Crystal	Space group	System	Method	Remark	Result	measured
rhombohedral Zr4MoN5	R-3m, no. 166	-	DFT-PBEsol	-	density of states within about 0.2 eV of the Fermi level 0.436 states/eV per atom	-
rhombohedral In2CO	R-3m, no. 166	-	PW91	-	density of states within about 0.2 eV of the Fermi level 0.201 states/eV per atom; mean Fermi velocity 4.831 10⁵ m/s	-
rhombohedral ordered HgSe0.4Te0.6	R-3m, no. 166	-	rSCAN	doubtful	density of states within about 0.2 eV of the Fermi level 0.443 states/eV per atom	-
rhombohedral NiTi3	R-3m, no. 166	-	DFT-PBEsol	-	density of states within about 0.2 eV of the Fermi level 1.302 states/eV per atom; mean Fermi velocity 2.335 10⁵ m/s; Drude plasma energy (mean over directions) 4.024 eV; Drude plasma energy (in the basal plane) 4.525 eV; Drude plasma energy (along c) 2.760 eV; resistivity times mean free path, ρλ (mean over directions) 8.345 10⁻¹⁶ Ω m²	-
tetragonal RuAg	P4/mmm, no. 123	-	revPBE	-	density of states within about 0.2 eV of the Fermi level 1.504 states/eV per atom; mean Fermi velocity 3.449 10⁵ m/s	-
Heusler MnPt2Al	Fm-3m	on the lattice of MnAu2Al	DFT-PBEsol	-	density of states within about 0.2 eV of the Fermi level 0.500 states/eV per atom; mean Fermi velocity 6.728 10⁵ m/s; spin polarisation near the Fermi level -15.52 %; largest spin moment on one atom 3.733 μB	-
monoclinic SnTiMoTe6	Cm, no. 8	+1% biaxial strain in the (001) plane	rev-vdW-DF2	-	density of states within about 0.2 eV of the Fermi level 0.526 states/eV per atom; energy relative to the unstrained cell 1.330 meV/atom; mean in-plane stress, positive in tension 0.809 GPa	-
cubic Co (cobalt metal)	Fm-3m, no. 225	-0.5% uniaxial strain along [110]	optB88-vdW	-	density of states within about 0.2 eV of the Fermi level 1.142 states/eV per atom; mean Fermi velocity 3.722 10⁵ m/s; spin polarisation near the Fermi level -72.97 %; largest spin moment on one atom 1.593 μB	Co (cubic close-packed (fcc), nanocrystalline, Fm-3m): ordered moment = 1.8 μB (film, 21.6 nm, for Co, 300 K, SQUID magnetometry)
monoclinic Se (elemental selenium)	C2/m, no. 12	-	DFT (LDA)	doubtful	density of states within about 0.2 eV of the Fermi level 0.161 states/eV per atom; mean Fermi velocity 5.741 10⁵ m/s	-
WVO4	Cmmm	+0.5% biaxial strain in the (010) plane	DFT-PBE	-	density of states within about 0.2 eV of the Fermi level 0.443 states/eV per atom; spin polarisation near the Fermi level 63.35 %; largest spin moment on one atom 1.699 μB; energy relative to the unstrained cell 0.813 meV/atom; mean in-plane stress, positive in tension 2.719 GPa	-
trigonal Ti2Mo2CN3	P3m1, no. 156	-1.5% uniaxial strain along [0001]	WC	doubtful	density of states within about 0.2 eV of the Fermi level 0.617 states/eV per atom; spin polarisation near the Fermi level -12.01 %; largest spin moment on one atom 0.337 μB	-
3R-calcium disilicide	R-3m, no. 166	+2.4% biaxial strain in the (0001) plane	DFT-r2SCAN	-	density of states within about 0.2 eV of the Fermi level 0.195 states/eV per atom; mean Fermi velocity 4.234 10⁵ m/s; energy relative to the unstrained cell 12.76 meV/atom; mean in-plane stress, positive in tension 3.674 GPa	-
tetragonal tungsten silicide	I4/mmm, no. 139	-1% biaxial strain in the (100) plane	WC	-	density of states within about 0.2 eV of the Fermi level 0.083 states/eV per atom	-
cubic HfZrFeAl	F-43m, no. 216	-	DFT-PBEsol	-	density of states within about 0.2 eV of the Fermi level 1.321 states/eV per atom; mean Fermi velocity 1.939 10⁵ m/s	-
trigonal PtNiAl3	P3m1, no. 156	-1.5% biaxial strain in the (11-20) plane	DFT-PBE	-	density of states within about 0.2 eV of the Fermi level 0.206 states/eV per atom	-
LaScCO	R3m	-	WC	doubtful	density of states within about 0.2 eV of the Fermi level 0.179 states/eV per atom	-